Simulation summary

Task: estimate the PBE result for CaNd2Te4 (R-3m) (remark: 4f levels left out).
Answer: calculated Eg 1.26 eV

Task: estimate the r2SCAN result for tetragonal Na2BaVTe4 (P-421c).
Answer: atomic volume 32.9 Å^3/atom

Task: estimate the r2SCAN result for hexagonal ZrC (P63/mmc).
Answer: density 6.35 g/cc, energy of cohesion 7.36 eV per atom and density of states at the Fermi level 0.167 per eV per atom
In experiments on ZrC (B1, Fm-3m), the density is 6.46 g/cm³ (directly measured density). In experiments on ZrC (cubic, Fm-3m), the cohesive energy is 7.92 eV per atom (atomization energy from thermochemical data at 298 K).

Task: estimate the PBE result for orthorhombic FeZrOF5 (Cmc21).
Answer: magnetic moment per atom 0.00 μB/atom

Q: What does GW (G0W0 from r²SCAN) give for monoclinic BaBeSi2O6 (P21) (start: r²SCAN)?
A: The calculated Eg is 8.42 eV.

Q: What does RPBE give for cubic PdP3 (Im-3) (compare: mixture)?
A: The volume calculated with the RPBE functional is 17.73 Å^3/atom and the RPBE formation energy is -0.243 eV per atom.

Task: estimate the HSE06 result for orthorhombic K2RhO2 (Immm).
Answer: atomic volume 16.6 Å^3/atom

Task: estimate the r2SCAN result for LuCoSi (P63mc).
Answer: enthalpy of formation -0.59 eV per atom

Task: estimate the derived from r²SCAN and from the RPA on formation and cohesion (on PBE's orbitals) result for epsilon-ZrH2.
Answer: shift in formation energy E_f due to the RPA correction 0.06 eV per atom

Task: estimate the r²SCAN+rVV10 result for monoclinic CsPb2ScO6 (C2/m).
Answer: enthalpy of formation -1.81 eV per atom

Task: estimate the PBE result for tetragonal CaWO4.
Answer: atomic volume 13.5 Å^3/atom
Experimentally, it has a volume of 13.03 Å³/atom (diffraction).

Q: What does PBEsol+DMFT at 600 K, paramagnetic give for rhombohedral YCr(BO3)2 (R-3) (double counting: following, kelvin: 600)?
A: The paramagnetic DFT+DMFT gap is 3.3 eV, the largest long-lived local moment along one axis in paramagnetic DMFT is 3.0 μB and the max. local √⟨m_z²⟩ (DMFT) is 3.10 μB.

Q: What does PBE give for orthorhombic Ba2ScInS5 (Cmc21)?
A: The enthalpy of formation is -1.69 eV per atom.

Task: estimate the HSEsol result for orthorhombic CsHgScTe3 (Cmcm).
Answer: calculated smallest direct gap 1.43 eV, bandgap calculated with spin–orbit coupling (SOC) 1.16 eV, density 6.12 g/cc and formation energy with respect to competing phases 0 meV atom⁻¹

Task: estimate the r2SCAN result for monoclinic CsAs3F10 (P21).
Answer: calculated smallest direct gap 5.61 eV

Q: What does PBE give for full-Heusler Co2MnSi?
A: The magnetic moment per atom is 1.25 μB/atom.
When it is measured, the saturation moment per atom is 1.25 μB (Heusler L2_1, low temperature magnetometry).